PBEsol gives ordered KTa0.5Nb0.5O3 (R3m) (pressurized to 4 GPa) a volume of 12.4 Å³/atom.
PET-MAD-S 1.6 (machine-learned potential) gives C1 Hf1 N1 Nb1 (P-6m2) a bulk modulus of 190 GPa.
PBE gives raspite (PbWO4) (P21/c) a calculated smallest direct gap of 2.660 eV. Experiment gives it an optical gap of 3.75 eV (6 K, exciton band from reflectance with Kramers-Kronig analysis).
rev-vdW-DF2 gives ordered NbWSe2.5Te1.5 (P3m1) an energy of formation of -0.51 eV/atom.
PBE gives Hf2 O8 Ta1 Zr1 (Pmm2) a volume of 11.2 Å³/atom.
GFN1-xTB (tight binding) gives As1 Ga1 In3 N3 (Pm) ([100] axis strained uniaxially by -2.4%) a volume of 17.8 Å³/atom.
PW91 predicts that Pb2SSe (R-3m) (+1.5% biaxial strain in the (0001) plane, other dimensions held) has a calculated band gap of 0.46 eV. As measured, unstrained PbS0.5Se0.5 (alloy, Fm-3m) has a band gap of 0.33 eV (300 K).
LDA gives O6 Pb2 Sc1 Ta1 (Amm2) ([001] axis strained uniaxially by -0.5%) a calculated band gap of 2.75 eV.
RPBE predicts that B1 In1 Sb2 (P-4m2) ([001] axis strained uniaxially by +3%) (remark: doubtful) has a density of states within about 0.2 eV of the Fermi level of 0.141 states/eV per atom.
PBE gives Bi2TiFeO6 (Amm2) (-4.5% biaxial strain in the (001) plane) a longest distance from Ti to its first shell of neighbours of 1.868 Å and a strain normal to the (001) plane of 7.434 %.
LDA predicts that ordered Cd0.5Zn0.5S0.5Se0.5 (P-6m2) (lattice parameters set to GeZnSSe values) has a calculated band gap of 0.80 eV. As measured, Cd0.5Zn0.5S0.5Se0.5 (wurtzite, P63mc) has a band gap of 2.45 eV (film, 300 K, optical transmission).
r²SCANh predicts that GeCSi10 (Cm) (+3.38% shear strain between [010] and [001]) has a calculated band gap of 0.51 eV.
PBE predicts that Al8 Ca1 Y1 (Cmmm) ([010] axis strained uniaxially by +1.2%) has a lattice constant a of 5.965 Å, a lattice constant b of 11.58 Å, a lattice constant c of 5.940 Å, a density of 2.792 g/cm³, a mean distance to the nearest neighbour of 2.723 Å and a shortest distance from Y to its first shell of neighbours of 3.227 Å.
PBE gives Ba3 P2 S1 Zn1 (P4/mmm) (pressurized to 0.5 GPa) a lowest optical phonon at the zone centre (negative if imaginary) of 31.05 cm⁻¹.
LDA predicts that β-GaS (P63/mmc) has a volume of 20.8 Å³/atom. In the lab, GaS (P63/mmc) shows a volume of 21.57 Å³/atom (diffraction).
PBEsol predicts that Mg1 Mn1 O2 (P4/mmm) (remark: not the ground state) has an energy of formation of -1.81 eV/atom.
PBEsol gives Fe6PtNi (P4/mmm) (-0.75% uniaxial strain along [110]) a mean transverse strain of 0.308 %.
r2SCAN predicts that Ag1 Al12 Cu1 Ir2 (P3m1) (pressurized to 15 GPa) has a volume of 14.2 Å³/atom.
r2SCAN predicts that Mo2 Ta1 (Fmmm) has a density of states within about 0.2 eV of the Fermi level of 0.505 states/eV per atom and a mean Fermi velocity of 7.541 10⁵ m/s.
PBE+D3(BJ) predicts that As2 I2 P2 Sn1 (R3m) has a density of 5.625 g/cm³, a mean distance to the nearest neighbour of 2.717 Å, a lattice constant a of 3.908 Å, a lattice constant c of 39.12 Å and a mean distance from the As site to its first shell of neighbours of 2.792 Å.
PBE+D3(BJ) predicts that Re1 S4 V1 (P-3m1) has an energy of formation of -0.72 eV/atom.
PBE+U gives Ge2 Mn1 O6 Tl2 (Fdd2) a net moment of 0.46 μB/atom.
LAK gives Hf1 S2 Se2 Sn1 (Pm) (remark: doubtful: the gap is so narrow that the bands may be crossed or inverted) a calculated smallest direct gap of 1.036 eV.
SCAN predicts that defect chalcopyrite zinc thiogallate (ε_biax = +1% in the (001) plane) has a mean electron mass of 0.24 m_e.